Hf3Ti3GeSi2 (space group P31m, #157), substitutional zirconium impurity at the hafnium site, on 1 of 9 sublattice sites by HSE06 -> near-Fermi-level density of states (DOS, window half-width ≈ 0.4 eV) 0.426 states/eV per atom
Cs2AlF5 (space group P4/mmm, #123) by MGGAC -> electron band mass 0.69 m₀
AgCuZn2 (space group I-4m2, #119) by PET-MAD-S 1.6 (machine-learned potential) -> modulus of rigidity (Hill average) 24.42 GPa, polycrystalline Young's modulus (Hill) 67.84 GPa, single-crystal elastic constant C11 115.1 GPa, single-crystal elastic constant C12 108.8 GPa, single-crystal elastic constant C13 89.99 GPa, single-crystal elastic constant C33 114.8 GPa
Ti4Ta2C5 (space group C2/m, #12), (110) face, slab thickness = 4.4 Å by PBEsol+DMFT -> maximum PM-phase persistent d-shell moment 0.099 Bohr magnetons, largest instantaneous d-shell magnetic moment 1.541 Bohr magnetons, quasiparticle mass renormalization 1.068
ZrTi3Pt4Si4 (space group Pm, #6), neutral missing platinum atom (site 3 of 4), 24-atom supercell, elemental reference states by optB88-vdW (remark: doubtful: it includes the strain energy of another functional's geometry) -> formation enthalpy 2.62 eV
HfTa5W6 (space group C2/m, #12), neutral missing tantalum atom (site 1 of 3), 24-atom host supercell by mBEEF -> near-Fermi-level density of states (DOS, window half-width ≈ 0.4 eV) 0.935 states/eV per atom
TiSe2 (space group Fd-3m, #227), (001) face, slab thickness = 10.0 Å by optB88-vdW (remark: doubtful: it includes the strain energy of another functional's geometry) -> E_surf 0.53 J m⁻²
NbWMo3 (space group I4mm, #107), (100) face, slab thickness = 11.1 Å by vdW-DF2 -> work function Φ 4.38 eV
MgCdO2 (space group Pmmn, #59), (100) face, slab thickness = 9.4 Å by rVV10 (remark: doubtful: it includes the strain energy of another functional's geometry) -> E_surf 1.76 J m⁻²
UGe3 (space group Pm-3m, #221) by PBEsol+SOC -> atomic volume 17.9 Å³ per atom [lab value: volume 18.60 Å³/atom (diffraction)]
HgZn4S2Te3 (space group Cm, #8) by PET-OMat-S (machine-learned potential) -> formation energy per atom -0.47 eV/atom
TaNb5W4Mo2 (space group I4mm, #107) by MACE-MPA-0 (machine-learned potential) -> K0 270 GPa
LaGaAl (space group P6_3/mmc, #194), substitutional germanium impurity at the gallium site, on 1 of 8 sublattice sites by r2SCAN -> substitutional energy -0.45 eV
Ba2MgZn3Ga4 (space group P-4m2, #115), neutral missing zinc atom (5-fold site), 30-atom supercell, elemental reference states by PBEsol -> formation enthalpy 1.21 eV
ScGe2TaO8 (space group I-4, #82), substitutional tungsten impurity at the tantalum site, on 1 of 4 sublattice sites by PBEsol -> net spin magnetic moment per cell 1 Bohr magnetons, maximum atom-resolved spin moment 0.543 Bohr magnetons
Mg4Pd9AuP4 (space group Cm, #8), two dopants in close proximity by HSEsol -> near-Fermi-level density of states (DOS, window half-width ≈ 0.4 eV) 0.191 states/eV per atom
LiPoO2Br (space group P2_1/m, #11), (001) face, slab thickness = 14.4 Å by HSE06 -> mean nearest-neighbor separation 2.140 Å, separation of the film's two opposite outermost atomic planes 13.03 Å, shortest interatomic distance 1.888 Å
La3CoGaS7 (space group P6_3, #173), neutral missing sulfur atom (site 3 of 3), 24-atom host supercell by B3PW91 -> calculated largest energy gap near the Fermi level 1.463 eV, calculated energy of the lowest unoccupied state relative to the highest occupied state 1.463 eV, net spin magnetic moment per cell 6 Bohr magnetons, maximum atom-resolved spin moment 2.528 Bohr magnetons
Ta2FeB2 (space group P4/mbm), C substituting for B, 1 in 12 by PBEsol -> near-Fermi-level density of states (DOS, window half-width ≈ 0.4 eV) 0.436 states/eV per atom, spin polarisation in the vicinity of the Fermi level 33.11 %, net spin magnetic moment per cell 10.46 Bohr magnetons, maximum atom-resolved spin moment 1.688 Bohr magnetons
Nb2ReWSe8 (space group Cm, #8) by HSE06+D3(BJ) (remark: doubtful: it includes the strain energy of another functional's geometry) -> formation energy per atom -0.79 eV/atom
LaAu2GaSi (space group P4/nmm, #129), (100) face, slab thickness = 6.5 Å by r2SCAN (remark: doubtful) -> near-Fermi-level density of states (DOS, window half-width ≈ 0.2 eV) 0.385 states/eV per atom
MnHfF6 (space group R-3, #148), (10-10) face, slab thickness = 8.3 Å by HISS -> magnetization M 0.62 μB per atom
Ce2N2Se (space group P-3m1, #164), (10-11) face, slab thickness = 12.1 Å by r²SCAN+D3(BJ)-ATM -> ionization energy 2.78 eV
Ta3Pd (space group Pm-3n, #223), neutral missing palladium atom, 32-atom host supercell by r2SCAN -> near-Fermi-level density of states (DOS, window half-width ≈ 0.4 eV) 0.909 states/eV per atom